DFT results

Cd1 Hg1 Mg2 Se4 [Pm], under biaxial strain of +1% in the (100) plane; GGA-PBEsol (remark: doubtful); average ε_∞ 6.504; n_∞ (orientational average) 2.550
Sr2GeO4 (strontium orthogermanate) [Ama2]; r²SCAN; volume 15.5 Å^3/atom
Mn2P (dimanganese phosphide) [I4/mcm]; r²SCAN; volume 10.6 Å^3/atom; vs measured: Mn2P (P-62m): volume = 12.26 Å³/atom (diffraction)
Cd1 K2 Mg1 Sb2 [P-4m2]; GW (G₀W₀@r2SCAN); calculated E_g (direct) 1.294 eV
Ba1 Ga4 Ge3 [P4/mmm]; GGA-PBEsol; volume 21.3 Å^3/atom
Co1 Nb1 Ti4 [P4/mmm]; r²SCAN; near-Fermi-level density of states (DOS, window half-width ≈ 0.4 eV) 1.075 states/eV per atom; spin polarisation near the Fermi level 2.92 %; maximum local spin moment 1.175 Bohr magnetons
Be1 O2 Rb2 [I4/mmm]; PBE0; calculated E_g (direct) 4.819 eV
Al4 Ba1 Zn3 [P4/mmm]; GGA-PBEsol; lowest zone-centre optic mode frequency (negative when imaginary) 82.50 cm⁻¹; phonon contribution to the basal-plane electrical resistivity at 300 K 9.518 μΩ-cm; phonon-limited resistivity along the c axis at 300 K 34.71 μΩ-cm; EPC constant λ 0.327; electronic MFP λ_e (T = 300 K) 12.67 nm